| Crystal | Space group | measured | Method | Remark | Result |
|---|---|---|---|---|---|
| CoCuSi2 | Pmc21 | - | SevenNet-0 (machine-learned potential) | doubtful: it relaxed to a cell whose proportions differ from the given one's by over 8% | shear modulus (Hill average) 44.11 GPa; Young's modulus (Hill average) 120.2 GPa |
| In6AlGaP8 | Pm | - | GFN1-xTB (tight binding) | - | shear modulus (Hill average) 27.61 GPa; Young's modulus (Hill average) 73.08 GPa; highest zone-centre vibration of the computed cell 378.2 cm⁻¹; energy of mixing from In3AlP4 and In3GaP4 in the R3m structure -6.356 meV/atom; Poisson's ratio (Hill average) 0.323; Vickers hardness (empirical estimate) 4.169 GPa |
| Mg2SnBr6 | C2/m | - | PET-OMat-S+D3(BJ) (machine-learned potential) | - | shear modulus (Hill average) 9.39 GPa; Young's modulus (Hill average) 23.77 GPa; Poisson's ratio (Hill average) 0.266 |
| InAlPSb | Pm | - | PBE | - | shear modulus (Hill average) 28.50 GPa; Young's modulus (Hill average) 72.57 GPa; highest zone-centre vibration of the computed cell 358.4 cm⁻¹; Poisson's ratio (Hill average) 0.273; Vickers hardness (empirical estimate) 4.304 GPa; longitudinal speed of sound in a polycrystal 4.574 km/s |
| cubic perovskite barium zirconate | - | shear modulus 97.2 GPa (polycrystal, 96% dense, 298 K), Young's modulus 240.5 GPa (polycrystal, 96% dense, 298 K), Poisson's ratio 0.237 (polycrystal, 96% dense, 298 K) | optB88-vdW | - | shear modulus (Hill average) 97.42 GPa; Young's modulus (Hill average) 242.2 GPa; elastic constant C11 307.4 GPa; elastic constant C12 81.85 GPa; elastic constant C44 88.34 GPa; Poisson's ratio (Hill average) 0.243 |
| W2MoN3 | P-62m | - | PET-MAD-S 1.6 (machine-learned potential) | - | shear modulus (Hill average) 123.1 GPa; Young's modulus (Hill average) 327.9 GPa; elastic constant C11 505.8 GPa; elastic constant C12 196.9 GPa; elastic constant C13 229.7 GPa; elastic constant C33 624.5 GPa |
| SnPb2Si3Ge6 | P31m | - | MACE-MPA-0+D3(BJ) (machine-learned potential) | - | shear modulus (Hill average) 26.34 GPa; Young's modulus (Hill average) 68.78 GPa; elastic constant C11 87.46 GPa; elastic constant C12 41.28 GPa; elastic constant C13 37.93 GPa; elastic constant C33 126.6 GPa |
| Pt2GeCO2 | Pc | - | PBEsol | - | shear modulus (Hill average) 46.04 GPa; Young's modulus (Hill average) 120.7 GPa; Poisson's ratio (Hill average) 0.311; longitudinal speed of sound in a polycrystal 3.881 km/s; transverse speed of sound in a polycrystal 2.032 km/s |
| Sb4Se3Te2S | Pm | - | PET-OMat-S+D3(BJ) (machine-learned potential) | - | shear modulus (Hill average) 18.17 GPa; Young's modulus (Hill average) 46.51 GPa; highest zone-centre vibration of the computed cell 221.8 cm⁻¹; energy of mixing from Sb4Se3Te3 and Sb4Se3S3 in the P2/m structure 18.22 meV/atom; Poisson's ratio (Hill average) 0.280 |
| Al4AsSb3 | R3m | - | PET-OMAD-S (machine-learned potential) | - | shear modulus (Hill average) 29.07 GPa; Young's modulus (Hill average) 73.92 GPa; elastic constant C11 97.41 GPa; elastic constant C12 33.80 GPa; elastic constant C13 29.26 GPa; elastic constant C33 105.8 GPa |
| Li2AlInSe4 | I-4 | - | PET-OMAD-S (machine-learned potential) | - | shear modulus (Hill average) 14.87 GPa; Young's modulus (Hill average) 39.14 GPa; highest zone-centre vibration of the computed cell 362.7 cm⁻¹; energy of mixing from LiInSe2 and LiAlSe2 in the I-42d structure -0.521 meV/atom; Poisson's ratio (Hill average) 0.316; longitudinal speed of sound in a polycrystal 3.708 km/s |
| Zn3CdS2Se2 | Fmm2 | - | Stillinger-Weber (force field) | - | shear modulus (Hill average) 35.86 GPa; Young's modulus (Hill average) 93.11 GPa; highest zone-centre vibration of the computed cell 435.6 cm⁻¹; energy of mixing from Cd2SSe and Zn2SSe in the P-4m2 structure 8.280 meV/atom |
| Cs2PbGeBr6 | I4/m | - | PET-OMAD-S (machine-learned potential) | - | shear modulus (Hill average) 6.13 GPa; Young's modulus (Hill average) 16.83 GPa; highest zone-centre vibration of the computed cell 159.2 cm⁻¹; Poisson's ratio (Hill average) 0.372 |
| HfZrSiGeO8 | I-4m2 | - | SevenNet-l3i5 (machine-learned potential) | - | shear modulus (Hill average) 88.23 GPa; Young's modulus (Hill average) 231.6 GPa; elastic constant C11 365.0 GPa; elastic constant C12 74.90 GPa; elastic constant C13 140.9 GPa; elastic constant C33 431.7 GPa |
| Rb2CaZnBr6 | Fm-3m | - | PET-MAD-S 1.6 (machine-learned potential) | - | shear modulus (Hill average) 12.38 GPa; Young's modulus (Hill average) 32.17 GPa; elastic constant C11 43.57 GPa; elastic constant C12 18.35 GPa; elastic constant C44 12.22 GPa; highest zone-centre vibration of the computed cell 209.9 cm⁻¹ |
| Si5CGe4 | R3m | - | PET-OMAD-S (machine-learned potential) | - | shear modulus (Hill average) 48.01 GPa; Young's modulus (Hill average) 121.8 GPa; elastic constant C11 148.0 GPa; elastic constant C12 55.36 GPa; elastic constant C13 48.30 GPa; elastic constant C33 191.6 GPa |
| AgCuAl | P3m1 | - | PET-MAD-S 1.6 (machine-learned potential) | - | shear modulus (Hill average) 34.64 GPa; Young's modulus (Hill average) 93.33 GPa; elastic constant C11 151.3 GPa; elastic constant C12 80.70 GPa; elastic constant C13 63.92 GPa; elastic constant C33 198.7 GPa |
| gallium arsenide | - | shear modulus 46.6 GPa, Young's modulus 120 GPa (zincblende), C11 118.8 GPa (single crystal, 298 K, adiabatic), C12 53.8 GPa (zincblende, 300 K, recommended value), C44 60.4 GPa, Poisson's ratio 0.244 (isotropic average of measured elastic constants) | PET-OMat-S+D3(BJ) (machine-learned potential) | - | shear modulus (Hill average) 39.12 GPa; Young's modulus (Hill average) 98.07 GPa; elastic constant C11 101.9 GPa; elastic constant C12 48.45 GPa; elastic constant C44 50.53 GPa; Poisson's ratio (Hill average) 0.253 |
| Hf3ZrAl12 | Amm2 | - | SevenNet-0 (machine-learned potential) | - | shear modulus (Hill average) 28.81 GPa; Young's modulus (Hill average) 79.01 GPa; highest zone-centre vibration of the computed cell 310.2 cm⁻¹; energy of mixing from ZrAl3 and HfAl3 in the Fmmm structure 0.347 meV/atom; Poisson's ratio (Hill average) 0.371; longitudinal speed of sound in a polycrystal 4.963 km/s |
| Cs2AgGaCl6 | P-3m1 | - | PBE | - | shear modulus (Hill average) 4.07 GPa; Young's modulus (Hill average) 10.71 GPa; elastic constant C11 19.88 GPa; elastic constant C12 6.70 GPa; elastic constant C13 1.13 GPa |
| MgCd4SSe4 | Imm2 | - | PET-OMAD-S (machine-learned potential) | - | shear modulus (Hill average) 15.07 GPa; Young's modulus (Hill average) 41.18 GPa |
| Al3InN4 | Cmmm | - | SevenNet-l3i5 (machine-learned potential) | - | shear modulus (Hill average) 103.2 GPa; Young's modulus (Hill average) 270.6 GPa |
| TiSi2C3 | P63mc | - | PET-OMat-S (machine-learned potential) | - | shear modulus (Hill average) 92.72 GPa; Young's modulus (Hill average) 238.1 GPa; elastic constant C11 363.3 GPa; elastic constant C12 106.6 GPa; elastic constant C13 79.56 GPa; elastic constant C33 395.8 GPa |
| ScGe2NbO8 | I-4m2 | - | MACE-MPA-0+D3(BJ) (machine-learned potential) | - | shear modulus (Hill average) 72.13 GPa; Young's modulus (Hill average) 193.3 GPa; elastic constant C11 334.3 GPa; elastic constant C12 86.74 GPa; elastic constant C13 140.5 GPa; elastic constant C33 437.6 GPa |